Simulation summary

Within PET-OMat-S+D3(BJ) (machine-learned potential), GaAl2P3 in Imm2, #44 (-2% uniaxial strain along [100]) is found to have a volume of 20 Å³/atom.
Within HISS, NbTi5C6 in P-3m1, #164 (+3% uniaxial strain along [0001]) is found to have a volume of 10 Å³/atom.
Pt4Au in I4/m, #87 was studied in r²SCAN+D3(BJ), where its volume equals 15 Å³/atom.
GaO in Immm was studied in PBEsol, where its volume equals 13 Å³/atom.
ordered Ta1.5Nb0.5Cr in P4/mmm, #123 was studied in r²SCAN+rVV10, where its volume equals 16 Å³/atom.
Within LDA, HfS2 in R-3m, #166 (at 0.5 GPa) is found to have a volume of 21 Å³/atom.
Cu2CdSnSeTe3 in Cm (+1.5% uniaxial strain along [010]) was studied in MACE-MPA-0 (machine-learned potential), where its volume equals 30 Å³/atom.
CaAu5 in P6/mmm, #191 was studied in PBEsol, where its volume equals 20 Å³/atom.
Within PBEsol, Rb2SnH6 in P-3m1, #164 is found to have a volume of 15 Å³/atom.
Sc2Se2Te in Immm was studied in LDA, where its volume equals 25 Å³/atom.
Within r2SCAN, CsNCO in R3m, #160 is found to have a volume of 27 Å³/atom.
chalcostibite CuSbS2 in Pnma, #62 (-1.5% biaxial strain in the (001) plane) was studied in PBEsol, where its volume equals 20 Å³/atom. Experiment gives unstrained CuSbS2 (Pnma) a volume of 20.70 Å³/atom (diffraction).
Within PET-MAD-S 1.6 (machine-learned potential), ZrPdGeSi in Pmn2_1, #31 is found to have a volume of 16 Å³/atom.
Within PBEsol, pyrite FeS2 is found to have a volume of 13 Å³/atom. In experiments on it, the volume is 13.25 Å³/atom (295 K, diffraction).
ordered LiIn0.5Ga0.5Te2 in I-4, #82 was studied in r²SCAN+D3(BJ)-ATM, where its volume equals 31 Å³/atom.
Within rev-vdW-DF2, D019 Mg3Y in P63/mmc is found to have a volume of 25 Å³/atom.